{"formula": "IrTiSi2(110) surface", "sg": "Pmc2_1, #26", "case": "t_film = 8.9 Å", "xc": "PBEsol", "average nearest-neighbor distance ⟨dNN⟩ [Å]": 2.396, "distance between the top and bottom atomic planes of the slab [Å]": 7.404, "shortest interatomic contact [Å]": 2.339}
{"formula": "defect chalcopyrite cadmium selenogallate", "sg": "I-4, #82", "case": "Ag_Cd center, 1 out of 5", "xc": "TPSS", "computed width of the largest electronic gap close to EF [eV]": 1.431, "computed E_LUMO − E_HOMO [eV]": 0.000, "observed": "undoped CdGa2Se4 (I-4): band gap 2.43 eV"}
{"formula": "BiSbS3", "sg": "Cm, #8", "xc": "PET-OMat-S+D3(BJ) (machine-learned potential)", "V/N [A^3/atom]": 24}
{"formula": "ordered Sc0.5Ga0.5N(11-20) surface", "sg": "P3m1, #156", "case": "t_film = 5.1 Å", "xc": "PBE", "computed lowest direct band-gap energy E_dir [eV]": 1.572}
{"formula": "ordered In0.4Ga0.2Al0.4Sb", "sg": "Cm, #8", "xc": "PET-OMat-S (machine-learned potential)", "arithmetic mean of the Voigt and Reuss shear moduli [GPa]": 23.28, "E_VRH [GPa]": 59.12, "highest Gamma-point phonon wavenumber of the calculated cell [cm⁻¹]": 294.6, "mixing enthalpy with respect to Imm2 In3Al2Sb5 and Imm2 Ga3Al2Sb5 [meV atom⁻¹]": 3.756, "Poisson's ratio (Voigt–Reuss–Hill average)": 0.270, "Vickers hardness (empirical model) [GPa]": 3.515}
{"formula": "Cd6TeSSe4", "sg": "Cm", "xc": "PBEsol", "directionally averaged hole effective mass (harmonic mean) [m0]": 0.166, "mixing enthalpy with respect to Cm Cd3SSe2 and Cm Cd3TeSe2 [meV atom⁻¹]": 1.060}
{"formula": "ordered NaCl0.6I0.4(100) surface", "sg": "C2/m, #12", "case": "t_film = 12.3 Å", "xc": "PBE", "E_surf [J m⁻²]": 0.2}
{"formula": "B20 CoSi", "sg": "P213", "case": "(001) surface, 6.6 Å film", "xc": "optB86b-vdW", "work function φ [eV]": 4.7, "observed": "CoSi (P213): work function 4.87 eV (polycrystal)"}